Simulation summary

Formula  Space group  Case  Functional  Remark  Result  observed
AlGaIn₂P₄  Pmm2  -  GFN1-xTB (tight binding)  -  mean atomic volume 23.8 Å³/atom  -
Au₆BrIP₂Rb₂  P3m1  1 + 1 superlattice  PBEsol  -  second-order elastic constant C44 9.93 GPa  -
NW  P6₃/mmc  -  PET-OMat-S (machine-learned potential)  -  mean atomic volume 10.3 Å³/atom  NW (P-6m2): volume 10.23 Å³/atom (diffraction)
ZrMoGe2Si2  Amm2  -  PBE  -  mean atomic volume 15.9 Å³/atom  -
MoSe₄Ti  P6̄m2  -  PBE+D3(BJ)  -  DOS near EF (about ±0.4 eV) 0.299 states/eV per atom  -
rhombohedral LiNbO₃  R3c  -  PBEsol  -  mean atomic volume 10.5 Å³/atom  volume 10.63 Å³/atom (293 K, diffraction)
MoTe₂  -  2D sheet, two layers, turned 180°, Te over Te  PBE  -  theoretical minimum direct energy gap 1.116 eV  -
Sb₂Te₃  -  2D sheet  r²SCAN  -  E_vac − E_CBM 4.06 eV  -
Al₂AsP  P3m1  1 + 1 superlattice  PBEsol  -  directionally averaged hole effective mass (harmonic mean) 0.328 m_0  -
cubic O₃SrTi  Pm3̄m  -  PW91  -  electron band mass 0.57 m_0  electron mass 1.8 mₑ (roughly, a density-of-states mass, at light doping, below 9 K, from the electronic specific heat, on Nb-doped single crystals)
AgInTe2  I-42d  -  r²SCAN  -  E_f -0.37 eV per atom  formation enthalpy -115 kJ/mol (at 298 K, by electromotive force measurements)
CdCl2  -  sheet, two layers, turned 180°, Cl over Cl  r2SCAN+D3(BJ)  -  E_vac − E_CBM 3.84 eV  -
GaSe  -  2D sheet, two layers, turned 180°, Se over Ga  LDA  -  theoretical VBM–CBM gap 1.58 eV  -
Br₂ClCsSn  P4/mmm  -  PBEsol  -  mean atomic volume 36.9 Å³/atom  -
CuPt-ordered AsIn₂Sb  R3m  -  revTPSS  doubtful: it includes the strain energy of another functional's geometry  E_f -0.08 eV per atom  -
Sb₂Se₂Te  -  2D sheet, two layers, parallel, Se over Te  HSE06  doubtful  E_vac − E_CBM 4.06 eV  -
BaNi₂P₂  I4/mmm  -  r²SCAN  -  DOS near EF (about ±0.4 eV) 0.676 states/eV per atom  -
C₂N₄Nb₃Ta₃  Pmm2  1 + 1 superlattice  PBEsol  -  E_f -1.02 eV per atom  -
TaC  P63mc  -  PBEsol  -  mean atomic volume 13.7 Å³/atom  TaC (Fm-3m): volume 11.04 Å³/atom (diffraction)
Mg4SiGe  P4/nmm  2 + 2 superlattice  r²SCAN  -  mean atomic volume 21.2 Å³/atom  -
Hg₂SSeTe₂Zn₂  P3m1  2 + 2 superlattice  Stillinger-Weber (force field)  -  mean atomic volume 27.4 Å³/atom  -
GaLiSe₂  P3̄m1  -  PET-OMAD-S+D3(BJ) (machine-learned potential)  -  second-order elastic constant C44 20.16 GPa; highest phonon frequency at q = 0 for the cell used in the calculation 337.0 1/cm; νH 0.303; longitudinal sound velocity vl (polycrystalline) 4.026 km s⁻¹; transverse sound velocity vt of the polycrystalline aggregate 2.140 km s⁻¹; Debye temperature derived from elastic moduli 271.6 K  -
Li₂NbO₆Ta  R3  2 + 2 superlattice  HSE06@PBE  -  theoretical VBM–CBM gap 5.45 eV  -
FeSSe  P2₁2₁2  2 + 2 superlattice  PBEsol  doubtful  orientationally averaged electronic relative permittivity εr,∞ 23.90; isotropically averaged refractive index n(λ → ∞) 4.888  -